## trigonal InGaPAs (P3m1)
r2SCANh results
calculated electronic band gap: 0.94 eV

## monoclinic tin niobate (C2/c), uniaxial [100] strain of -2.4%
r²SCAN results
calculated electronic band gap: 1.90 eV
lab value: unstrained SnNb2O6 (C2/c): band gap 2.3 eV

## trigonal Mg2Hf4CN (P-3m1), same cell size and shape as Mg2Ti4CN
optB86b-vdW results
calculated electronic band gap: 0.00 eV

## triclinic Na2HgBr2I2 (P1), same cell size and shape as Ag2HgBr2I2
GW (G0W0@r2SCAN) results
calculated electronic band gap: 4.39 eV

## CsRb2AuF4 (Imm2)
HSE06 results
calculated electronic band gap: 2.74 eV

## beta-cristobalite SiO2 (I-42d)
HLE17 results
calculated electronic band gap: 7.14 eV
lab value: SiO2 (phase not stated): band gap 9.0 eV (indirect)

## Ca2LaCu (P4mm)
LDA results
calculated electronic band gap: 0.00 eV

## orthorhombic BaCuAs2 (Cmcm), -1.5% biaxial strain parallel to (001)
HSE06 results
calculated electronic band gap: 0.00 eV

## SrAg2GaGe (Imm2)
HISS results
calculated electronic band gap: 0.00 eV

## tetragonal YLuVAsO8 (I-4m2)
HSE06 results
calculated electronic band gap: 5.05 eV

## tetragonal Mo2Ru (I4/mmm)
LDA results
calculated electronic band gap: 0.00 eV

## rhombohedral In4NP3 (R3m)
HSEsol results
calculated electronic band gap: 0.00 eV